Compound & Space group & experimental value & Method & Calculated band-gap energy [eV] \\
\hline
orthorhombic MgSiN$_2$ & Pna2$_1$ & band gap = 5.6 eV (wurtzite-type superstructure, orthorhombic, powder, X-ray absorption and emission spectroscopy) & HSE06@PBE & 5.51 \\